1. MoTi4C4N (R-3m): r2SCAN elastic shear modulus 208 GPa, modulus of elasticity 503 GPa
2. BiSiTe3 (P-31m): Boltzmann equation in r2SCAN+rVV10 relative coherence contribution to the lattice thermal conductivity at 300 K (BTE, r2SCAN) 3.16 %, r2SCAN Boltzmann-transport lattice thermal conductivity anisotropy (highest/lowest direction) at 300 K 3.15, lattice thermal conductivity along the least conductive direction at 300 K (BTE, r2SCAN) 0.94 W m⁻¹ K⁻¹, average phonon linewidth-to-frequency ratio at 300 K from the Boltzmann transport equation with r2SCAN 1.40 %, directionally averaged lattice thermal conductivity κ_L at 300 K from the r2SCAN phonon BTE 2.29 W m⁻¹ K⁻¹; vs observed: BiSiTe3 (R-3): thermal conductivity = 0.85 W/(m K) (polycrystal, 310 K, less the electrons' part)
3. NaB6 (Pm-3m): r2SCAN density 2.04 g/cm^3, formation energy with respect to competing phases 36 meV/atom, N(E_F) 0.15 per eV per atom; vs observed: NaB6 (phase not stated): density = 2.12 g/cm³ (300 K, pycnometric)
4. Ti3O3N2 (Cmcm): Boltzmann equation in the hybrid HSE06 coherence fraction κ_C/κ_L at 300 K (HSE06, BTE) 6.00 %, highest-to-lowest directional ratio of lattice thermal conductivity κ_l at 300 K obtained by solving the BTE with HSE06 1.24, phonon thermal conductivity κ_ph at 300 K in the direction of poorest heat conduction, calculated with HSE06 8.90 W m⁻¹ K⁻¹, mode-averaged relative phonon linewidth ⟨Γ/ω⟩ (HSE06 + BTE, 300 K) 2.80 %, HSE06-BTE ⟨κ_l⟩ at 300 K 10.31 W m⁻¹ K⁻¹
5. PtMnSb (F-43m): r2SCAN atomic volume 20.0 Å³ per atom; vs observed: volume = 19.81 Å³/atom (diffraction)
6. InSc2S (R-3m), temperature: 300: self-consistent phonons (a learned potential corrected by r2SCAN, on DFT's structure as the potential relaxed it when warm) lowest static phonon frequency in the supercell at 300 K (SCPH, r2SCAN-corrected potential) 36 cm⁻¹, static frequency of the softest cell-doubling mode at 300 K (SCPH, r2SCAN-corrected potential) 39 cm⁻¹, static frequency of the lowest Γ-point optical phonon at 300 K from SCPH with an r2SCAN-corrected potential 102 cm⁻¹, σ^A (300 K, SCPH, r²SCAN-corrected MLIP, incl. zero-point motion) 0.20, SCPH volume V at T = 300 K with an interatomic potential corrected to the r2SCAN level 21.11 Å³ per atom, vibrational free energy at 300 K from SCPH with an r2SCAN-corrected potential -12.8 meV/atom
7. CoFe7 (Im-3m): r2SCAN+DMFT at 600 K with a fixed double counting thermoelectric power factor S²σ of the paramagnetic phase at 600 K from DMFT 0.0 μW/(cm K²)
8. Zr3Ca2O8 (C2/m): r2SCAN lattice thermal conductivity along the a axis at 300 K from the Boltzmann transport equation with r2SCAN 4.94 W m⁻¹ K⁻¹, phonon thermal conductivity along b at 300 K from r²SCAN Boltzmann transport calculations 6.75 W m⁻¹ K⁻¹, c-axis κ_lat at 300 K from first-principles Boltzmann transport (r²SCAN) 7.36 W m⁻¹ K⁻¹, Λ_50 at 300 K (phonon BTE, r2SCAN) 43.2 nm, direction-averaged phonon thermal conductivity of the isotopically pure crystal at 300 K from the Boltzmann transport equation with r2SCAN 6.32 W m⁻¹ K⁻¹, four-phonon contribution to the total scattering rate of heat-carrying phonons at 300 K (BTE, r2SCAN) 4.4 %